## ZrNiGe4 in P4/mmm, +2% (001) biaxial strain
r²SCAN results
density of states within about 0.2 eV of the Fermi level: 0.415 states/eV per atom
energy relative to the unstrained cell: 5.777 meV/atom
mean in-plane stress, positive in tension: 2.460 GPa

## Zn4SSe3 in Pmn21
r²SCAN results
volume: 21.9 Å³/atom

## Na4Y2ScInS8 in C2/m
LDA results
computed band gap: 0.96 eV

## BiF3 in P63/mmc, at 10 GPa
r2SCANh results
computed band gap: 6.96 eV

## Sc2InO in R-3m
MS1 results
computed band gap: 0.00 eV

## Mg7Li in P-6m2
GGA-PBEsol results
formation energy: -0.02 eV/atom

## MgIn2Se4 (magnesium indium selenide) in P-42m
rev-vdW-DF2 results
energy relative to the R-3m structure: 5.83 meV/atom

## RuFeCoGa in P-42m
HSE06 results
density of states within about 0.4 eV of the Fermi level: 0.320 states/eV per atom
spin polarisation near the Fermi level: -19.37 %
largest spin moment on one atom: 3.331 μB

## Pd5Pt in P-62m
r²SCAN results
lattice constant a: 4.745 Å
lattice constant c: 4.627 Å
density: 13.38 g/cm³
mean distance to the nearest neighbour: 2.729 Å

## BiNiO3 (bismuth nickelate) in R-3c
GGA-PBEsol results
computed band gap: 0.00 eV
lab value: BiNiO3 (triclinic distorted perovskite, P-1): band gap 1.1 eV (powder, soft X-ray emission and absorption)

## WAs4 in C2/c
SevenNet-0 (machine-learned potential) results
remark: doubtful: it relaxed to a cell whose proportions differ from the given one's by over 8%
bulk modulus: 93 GPa

## NbVS2Se2 in P-3m1, alternating spin-up and spin-down (0001) planes
r2SCAN+rVV10 results
volume: 20.0 Å³/atom

## ZnWN2 in P63mc
HSE06 results
remark: doubtful: it includes the strain energy of another functional's geometry
formation energy: -0.34 eV/atom

## simple cubic silicon, +0.75% (001) biaxial strain
GGA-PBEsol results
remark: doubtful: the k-mesh, or the interpolation on it, may be too coarse
energy relative to the unstrained cell: 1.937 meV/atom
mean in-plane stress, positive in tension: 2.313 GPa

## CoPt2Cu2 in P-3m1
EAM (force field) results
shear modulus (Hill average): 49.14 GPa
Young's modulus (Hill average): 134.4 GPa
elastic constant C11: 255.6 GPa
elastic constant C12: 159.9 GPa
elastic constant C13: 113.4 GPa
elastic constant C33: 247.4 GPa

## GaAl2Sb3 in P3m1
GGA-PBEsol results
shear modulus (Hill average): 29.67 GPa
Young's modulus (Hill average): 75.10 GPa
elastic constant C11: 98.20 GPa
elastic constant C12: 33.99 GPa
elastic constant C13: 28.02 GPa